formula; space group; system; method; remark; result; experiment
Sr4GeSe5; I4; -; DFT-HSE06; -; calculated energy gap 3.09 eV; -
orthorhombic CuGeO3; Pmma; +1% biaxial strain in the (001) plane, other dimensions held; PBEsol+DMFT; not the ground state; calculated energy gap 3.42 eV; unstrained CuGeO3 (Pmma): optical gap = 3.5 eV (roughly, at an unstated temperature, from the absorption edge)
Ca4ZnSe5; R-3m; -; MACE-MPA-0 (machine-learned potential); -; "shear modulus (VRH average) 14.12 GPa; Young's modulus (Voigt–Reuss–Hill average) 38.73 GPa; C11 70.59 GPa; C12 46.46 GPa; C13 31.90 GPa; C33 90.05 GPa"; -
SrIr2Zn; R-3m; -; DFT-r2SCAN; -; calculated energy gap 0.00 eV; -
Hf2Co; P-3m1; -; DFT-PBEsol; -; formation enthalpy -0.04 eV per atom; -
Fr2Li3Cl5; C2/m; -; PET-MAD-S 1.6 (machine-learned potential); -; incompressibility 18 GPa; -
Be2AgGaSe4; I-42m; -; MACE-MPA-0+D3(BJ) (machine-learned potential); -; formation enthalpy -0.56 eV per atom; -
EuLaZnIn; Imm2; -; DFT-PBEsol; -; magnetic moment 1.82 μ_B/atom; -
Cu2InAlTe4; I-4; -; DFT-PBEsol; -; formation enthalpy -0.25 eV per atom; -
Ta2O5; Pmmn; -1.5% uniaxial strain along [010]; GW (G₀W₀@r2SCAN); -; calculated minimum vertical band gap 4.648 eV; unstrained Ta2O5 (Amm2): band gap = 4.0 eV (powder, diffuse reflectance)
La6Ti3O2; I4/mmm; -; DFT-PBEsol; -; volume per atom 24.6 Å³ per atom; -
Mg6Te5S; P31m; -; DFT-r2SCAN; -; volume per atom 31.6 Å³ per atom; -
Ba2Cd2O2SeTe; P3m1; -; DFT-HSE06; -; calculated energy gap 1.73 eV; -
Sn2PtS4Se2; C2/m; +1% biaxial strain in the (100) plane; HSE06+D3(BJ); -; calculated energy gap 1.08 eV; -
ScTiCo4Al2; P4/mmm; -; DFT-PBEsol; -; formation enthalpy -0.59 eV per atom; -
SrCaIr4Ge4; Cmmm; +0.5% biaxial strain in the (001) plane; PBEsol+SOC; -; density of states N(E) averaged over approximately EF ± 0.2 eV 0.279 states/eV per atom; -